## ordered PbZr0.5Ti0.5O3 (Cm), -1.5% biaxial strain in the (010) plane
MACE-MPA-0 (machine-learned potential) results
mean atomic volume: 14 Å³/atom

## Al5InAs6 (P-31m), -3% uniaxial strain along [1-100]
HSE06 results
mean atomic volume: 19 Å³/atom

## SSc2Se2 (Immm)
PET-OMat-S+D3(BJ) (machine-learned potential) results
mean atomic volume: 22 Å³/atom

## barium aluminum lead oxide (BaAl2PbO6) (R-3)
MACE-MPA-0 (machine-learned potential) results
mean atomic volume: 15 Å³/atom

## CdI2-type hafnium disulfide, -0.75% biaxial strain in the (0001) plane
rev-vdW-DF2 results
mean atomic volume: 22 Å³/atom

## ordered CdSe0.5S0.5 (C2/m)
PET-OMat-S (machine-learned potential) results
mean atomic volume: 22 Å³/atom

## CdPSb (C2)
PET-MAD-S 1.6 (machine-learned potential) results
mean atomic volume: 27 Å³/atom

## VRh intermetallic (Cmmm)
r2SCAN results
mean atomic volume: 13 Å³/atom
expt.: VRh (P4/mmm): volume 13.58 Å³/atom (diffraction)

## Cd2Cl2F4KTl (I4mm), at 1 GPa
r2SCAN results
mean atomic volume: 20 Å³/atom

## ThSi2-type YSi2 (I41/amd), -1.5% uniaxial strain along [100]
r2SCAN results
mean atomic volume: 19 Å³/atom
expt.: unstrained YSi2 (P6/mmm): volume 17.71 Å³/atom (diffraction)

## Rh (R-3m)
PET-OMat-S (machine-learned potential) results
mean atomic volume: 14 Å³/atom
expt.: Rh (Fm-3m): volume 13.75 Å³/atom (diffraction)

## ordered Sc0.5In0.5N (R-3m)
LDA results
mean atomic volume: 12 Å³/atom

## HfAgNiCu intermetallic (Pmmm)
PBEsol results
mean atomic volume: 15 Å³/atom

## strontium platinum hydride (Sr2PtH4) (I4/mmm)
N12-SX results
mean atomic volume: 15 Å³/atom

## lanthanum rhodium germanide (La2Rh3Ge) (R-3m)
r2SCAN results
mean atomic volume: 19 Å³/atom

## HISTi (R3m)
rVV10 results
mean atomic volume: 18 Å³/atom

## Mg4AuAg2 intermetallic (R-3m)
r2SCAN results
mean atomic volume: 20 Å³/atom

## scandium zirconium gallium oxide (Sc2ZrGaO) (P4/mmm)
r2SCAN+D3(BJ)-ATM results
mean atomic volume: 16 Å³/atom

## ordered Mg0.6Zn0.2Cd0.2 (Imm2), at 0.5 GPa
PET-OMat-S (machine-learned potential) results
mean atomic volume: 21 Å³/atom

## WZ indium arsenide
r2SCAN+D4 results
mean atomic volume: 28 Å³/atom
expt.: InAs (F-43m): volume 27.79 Å³/atom (diffraction)

## Al2Br2STe (P-1)
r2SCAN+D3(BJ) results
mean atomic volume: 30 Å³/atom

## Hf2V3Mn intermetallic (R-3m)
MACE-MPA-0 (machine-learned potential) results
mean atomic volume: 16 Å³/atom

## ordered Hf0.5Ti0.5Ta4Mo (P-1)
r2SCAN results
mean atomic volume: 18 Å³/atom

## BrCa3Cl5 (Amm2)
PET-OMat-S (machine-learned potential) results
mean atomic volume: 25 Å³/atom

## barium peroxide (Cmcm)
r2SCAN results
mean atomic volume: 20 Å³/atom
expt.: BaO2 (I4/mmm): volume 16.52 Å³/atom (diffraction)

## Ti6Cu2RuZn3 intermetallic (Cmmm)
PBEsol results
mean atomic volume: 14 Å³/atom

## ordered CaCuSb0.25As0.75 (I4mm), at 20 GPa
PBEsol results
mean atomic volume: 16 Å³/atom

## 4Hb-TaS2 (P63/mmc)
optB86b-vdW results
mean atomic volume: 19 Å³/atom
expt.: TaS2 (Fmm2): volume 35.06 Å³/atom (diffraction)

## Fe2PtPd (P4/mmm), +1.6% biaxial strain in the (001) plane
HSE06 results
mean atomic volume: 14 Å³/atom

## Bi2S2Se (R-3m), +1.6% uniaxial strain along [1-100]
rev-vdW-DF2 results
mean atomic volume: 28 Å³/atom

## yttrium aluminum selenide (Y3AlSe2) (C2/m)
PET-MAD-S 1.6 (machine-learned potential) results
mean atomic volume: 26 Å³/atom

## strontium hafnate (Cmcm), +1% biaxial strain in the (001) plane
PBEsol results
mean atomic volume: 14 Å³/atom